Benchmark for C10H12N2O8S2 (P-1)

Volume
- calculated, HSE06+D3: 10.32 Å³/atom
- calculated, r²SCAN+rVV10: 10.02 Å³/atom
- calculated, r²SCAN+D3(BJ): 10.13 Å³/atom
- calculated, PET-OMAD-S+D3(BJ) (machine-learned potential): 10.12 Å³/atom
- calculated, rVV10: 10.28 Å³/atom
- calculated, HSE06+D3(BJ): 10.36 Å³/atom
- calculated, PET-OMat-S+D3(BJ) (machine-learned potential): 10.33 Å³/atom
- expt.: 10.53 Å³/atom (diffraction)